DFT results

With PET-OMat-S (machine-learned potential), we obtain for SiSn (space group F-43m) a relative total energy (P3m1 phase taken as zero) of -1.06 meV/atom. Calculations on ZrSnS4 (space group P-4m2, #115) (-2% [001] uniaxial strain) with GGA-PBEsol yield a volume per atom of 23 Å3/atom. With MGGAC, we obtain for Co (space group Fm-3m) (-3% uniaxial strain along [001], other dimensions held) a net magnetic moment μ of 1.8 μB/atom. In experiments on unstrained Co (Fm-3m), the net moment is 1.75 μB/atom (extrapolated to 0 K, by extrapolation from cubic alloys). With GGA-PBEsol, we obtain for Ni2MnFe (space group Pmmm, #47) (remark: doubtful) an electronic DOS in a window of about ±0.4 eV centered on the Fermi energy of 0.921 states/eV per atom, a degree of spin polarisation around E_F of -5.09 % and a maximum spin magnetic moment on a single atom of 2.759 μ_B. Calculations on Ti4MoWSe2Te10 (space group Cm, #8) (-2% [010] uniaxial strain) with r2SCAN+rVV10 yield a maximum distance from Te to its first-shell neighbors of 2.795 Å and an avg. transverse strain ε_T of 0.610 %. Calculations on Cu2TiN2 (space group P-3m1, #164) with GGA-PBEsol yield an electronic DOS in a window of about ±0.2 eV centered on the Fermi energy of 0.167 states/eV per atom, an arithmetic mean of the Voigt and Reuss shear moduli of 96.75 GPa, an E_Hill of 249.8 GPa, a second-order elastic constant C11 of 381.8 GPa, a second-order elastic constant C12 of 128.8 GPa and a second-order elastic constant C13 of 143.6 GPa. With GGA-PBEsol, we obtain for CsScTe2 (space group Ama2, #40) a volume per atom of 48 Å3/atom. With r2SCAN+D3(BJ), we obtain for SnPtS2Te2 (space group P2/m, #10) an average Sn-site bond length (4 nearest neighbors) of 2.630 Å. With optB88-vdW, we obtain for lithiotantite (LiTa3O8) (remark: doubtful: it includes the strain energy of another functional's geometry) a ΔH_f of -3.1 eV per atom. With PBEsol+DMFT, we obtain for FeNi3 (space group I4/mmm) a largest screened d-shell local moment in the paramagnetic phase of 2.459 μ_B and a max. instantaneous d moment of 2.707 μ_B. Calculations on GeSi3 (space group P-4m2, #115) with GGA-PBEsol yield a Θ_D (elastic) of 520.5 K. Calculations on high-pressure clinoenstatite (MgSiO3) with SCAN0 yield a calculated lowest direct band-gap energy E_dir of 7.967 eV. In experiments on MgSiO3 (enstatite, Pbca), the band gap is 8.8 eV (300 K, normal-incidence specular reflectance). With GGA-PBEsol, we obtain for Al4NP2As (space group Pm) an arithmetic mean of the Voigt and Reuss shear moduli of 47.45 GPa, an E_Hill of 122.1 GPa, a Poisson's ratio (Voigt–Reuss–Hill average) of 0.286, a Vickers hardness (empirical model) of 7.164 GPa, a polycrystalline P-wave velocity of 7.273 km/s and a polycrystalline shear wave velocity of 3.979 km/s. With optB88-vdW, we obtain for IrSi (space group P6_3/mmc, #194) an electronic DOS in a window of about ±0.2 eV centered on the Fermi energy of 0.353 states/eV per atom, an average electron speed at the Fermi level of 8.210 10⁵ m/s, an arithmetic mean of the Voigt and Reuss shear moduli of 73.05 GPa, an E_Hill of 196.5 GPa, a second-order elastic constant C11 of 259.3 GPa and a second-order elastic constant C12 of 194.8 GPa. Calculations on Zr4Ti2VBi (space group Amm2, #38) with GGA-PBEsol yield a ΔH_f of 0.0 eV per atom. With GGA-PBEsol, we obtain for Mo4AlGeC2 (space group P-6m2, #187) an electronic DOS in a window of about ±0.2 eV centered on the Fermi energy of 0.555 states/eV per atom. Calculations on C14H8Se2 (space group P2_1/c, #14) (pressurized to 6 GPa) with r2SCAN+D3(BJ) yield a calculated E_g of 2.2 eV. With GGA-PBEsol, we obtain for In3SiSn4 (space group Cmmm, #65) a ΔH_f of 0.1 eV per atom. With r²SCAN, we obtain for Cu4CdHgBr8 (space group Amm2, #38) an average electron effective mass of 0.24 mₑ. Calculations on NiCo6Ag (space group P4/mmm, #123) with GGA-PBEsol yield a volume per atom of 11 Å3/atom. Calculations on HfRhPdZn (space group I-4m2, #119) with PET-OMat-S (machine-learned potential) yield a second-order elastic constant C44 of 77.03 GPa, a Poisson's ratio (Voigt–Reuss–Hill average) of 0.344, a polycrystalline P-wave velocity of 4.528 km/s, a polycrystalline shear wave velocity of 2.208 km/s and a Θ_D (elastic) of 294.2 K. Calculations on BaAl2PbO6 (space group R-3, #148) with HSE yield a calculated E_g of 4.2 eV. With GFN1-xTB (tight binding), we obtain for ZrTi3Se12 (space group Cm, #8) (-0.5% [100] uniaxial strain) an electronic DOS in a window of about ±0.4 eV centered on the Fermi energy of 0.635 states/eV per atom. Calculations on orthorhombic-II HfO2 with B3LYP yield a calculated E_g of 5.4 eV. Experimentally, HfO2 (phase not stated) has a band gap of 5.8 eV (approximate).